First-principles data

We ran r2SCAN meta-GGA on Hf2TiNiPd3As4 (Pm) and found that its Hf 5d contribution to N(E_F) in states per eV per Hf atom is 0.17, its Ti 3d contribution to N(E_F) in states per eV per Ti atom is 0.39, its Ni 3d contribution to N(E_F) in states per eV per Ni atom is 0.18, its Pd 4d contribution to N(E_F) in states per eV per Pd atom is 0.070, its As 4s contribution to N(E_F) in states per eV per As atom is 0.005 and its As 4p contribution to N(E_F) in states per eV per As atom is 0.069.

We ran r2SCAN meta-GGA on La3Rh8Bi (R3m) and found that its ε″ (interband, 3 eV) is 18 and its ε″ (interband, 5 eV) is 9.8.

We ran r2SCAN meta-GGA on MnAsO2At (P21/m) and found that its total magnetic moment per atom is 0.00 μ_B/atom.

When Sc2HfAgN (P4/mmm) is calculated with r2SCAN meta-GGA, the second-order elastic constant C11 is 231 GPa, the second-order elastic constant C12 is 68.3 GPa, the second-order elastic constant C13 is 79.3 GPa, the second-order elastic constant C33 is 286 GPa, the second-order elastic constant C44 is 85.0 GPa and the second-order elastic constant C66 is 77.8 GPa.

When Ba2PdCrO6 (P-3m1) is calculated with r2SCAN meta-GGA (remark: elastically unstable), the second-order elastic constant C11 is 153 GPa, the second-order elastic constant C12 is 58.9 GPa, the second-order elastic constant C13 is 38.3 GPa, the second-order elastic constant C33 is 237 GPa, the second-order elastic constant C44 is -3.5 GPa and the second-order elastic constant C14 is 0.7 GPa.

We ran r2SCAN meta-GGA on Y3In2Ga3O12 garnet and found that its EFG tensor eigenvalue V_zz for Ga is -4.88 ×10²¹ V/m², its asymmetry parameter η of the Ga EFG tensor is 0.00, its Ga quadrupolar coupling constant C_Q (absolute value) is 20.2 MHz, its frequency of the uppermost Ga NQR line is 10.1 MHz, its EFG tensor eigenvalue V_zz for O is 5.61 ×10²¹ V/m² and its asymmetry parameter η of the O EFG tensor is 0.55.

When Ti3Fe2Sn3 (P-62m) is calculated with r2SCAN meta-GGA, the ε″ (interband, 0.5 eV) is 60, the ε″ (interband, 0.75 eV) is 66, the ε″ (interband, 1 eV) is 47, the ε″ (interband, 1.25 eV) is 39, the ε″ (interband, 1.5 eV) is 32 and the ε″ (interband, 2 eV) is 20.

When CsUBr5 (C2/c) is calculated with HSE06 hybrid DFT, the calculated electronic band gap is 3.18 eV.

When Y2GeSb (Cmcm) is calculated with r2SCAN+rVV10, the maximum ρλ over the transport axes is 81.8 ×10⁻¹⁶ Ω m².

We ran r2SCAN+rVV10 on Rb2(SH)I (P21/m) and found that its average volume per atom is 34.6 Å3/atom.

When Zn2GaAl5 (Cmcm) is calculated with r2SCAN meta-GGA, the number of 3p electrons per aluminum atom in filled states is 2.2 and the centroid of the occupied Al 3p PDOS (E_F = 0) is -4.29 eV.

We ran r2SCAN meta-GGA on Pr3Cu4Sn4 (Immm) (remark: metallic, and in good metals electrons carry most of the heat) and found that its Wiedemann–Franz electronic thermal conductivity at 300 K is 28 W/m·K, its bulk/shear modulus ratio is 1.56, its longitudinal wave speed c_L is 4.39 km/s, its sound velocity v_T (shear mode) is 2.58 km/s, its mean acoustic wave velocity is 2.86 km/s, its T_D is 303 K and its κ_min is 0.67 W/m·K.

We ran r2SCAN+rVV10 on CsNpSeF2 (Cmcm) and found that its average volume per atom is 25.7 Å3/atom.

We ran r2SCAN meta-GGA on SrNpVO6 (P312) and found that its energy above the convex hull is 124 meV per atom, its cohesion energy is 6.12 eV/atom, its crystallographic density D_x is 5.99 g/cc and its formation energy with SOC is -3.051 eV/atom.

When BaSc2S4 (Cmcm) is calculated with r2SCAN meta-GGA, the incompressibility is 71 GPa.

When Zr4FeRh (I422) is calculated with r2SCAN meta-GGA, the plasma energy is 2.81 eV, the √⟨v_F²⟩ is 2.40 ×10⁵ m/s, the product of resistivity and mean free path is 16.9 ×10⁻¹⁶ Ω m², the smallest principal plasma frequency is 2.79 eV, the maximum plasma frequency is 2.85 eV and the ρ_0λ along the best axis is 16.8 ×10⁻¹⁶ Ω m².

We ran r2SCAN+rVV10 on Tl2SnCl2F2 (I4/mmm) and found that its energy above the convex hull is 92 meV per atom, its cohesion energy is 3.45 eV/atom, its crystallographic density D_x is 6.12 g/cc and its formation energy with SOC is -1.592 eV/atom.

We ran r2SCAN meta-GGA on Mn5Ru (Cmmm) and found that its total magnetic moment per atom is 0.00 μ_B/atom.

When Cs2Bi2US6 (C2/m) is calculated with r2SCAN+rVV10, the m_e* along a is 12 m_e and the electron effective mass along [010] is 19 m_e.

We ran GW (G0W0 from r2SCAN) on Ba(AsF6)2 (P1) and found that its calculated direct band gap is 11.10 eV, its quasiparticle residue at the top of the valence band is 0.81, its CBM quasiparticle weight Z is 0.87, its calculated band gap with SOC is 11.04 eV and its calculated direct gap E_g,dir with spin-orbit coupling included is 11.10 eV.

We ran r2SCAN+rVV10 on C2H5N9O (P21/c) and found that its mean Bader basin volume V_Bader of C is 5.0 Å³, its mean Bader basin volume V_Bader of H is 2.0 Å³, its mean Bader basin volume V_Bader of O is 19.3 Å³ and its mean Bader basin volume V_Bader of N is 13.1 Å³.

When CaAu4Zn2Sn (R-3m) is calculated with r2SCAN meta-GGA, the average volume per atom is 20.3 Å3/atom.

When B2 NiAl (Pm-3m) is calculated with r2SCAN meta-GGA, the wavelength of the dip in R(λ) is 630 nm and the R at the reflectance dip is 30 %.

When C3H3NO2S2 (P21/c) is calculated with r2SCAN+rVV10, the average volume per atom is 11.7 Å3/atom. In experiments on it, the volume is 12.61 Å³/atom (293 K, diffraction).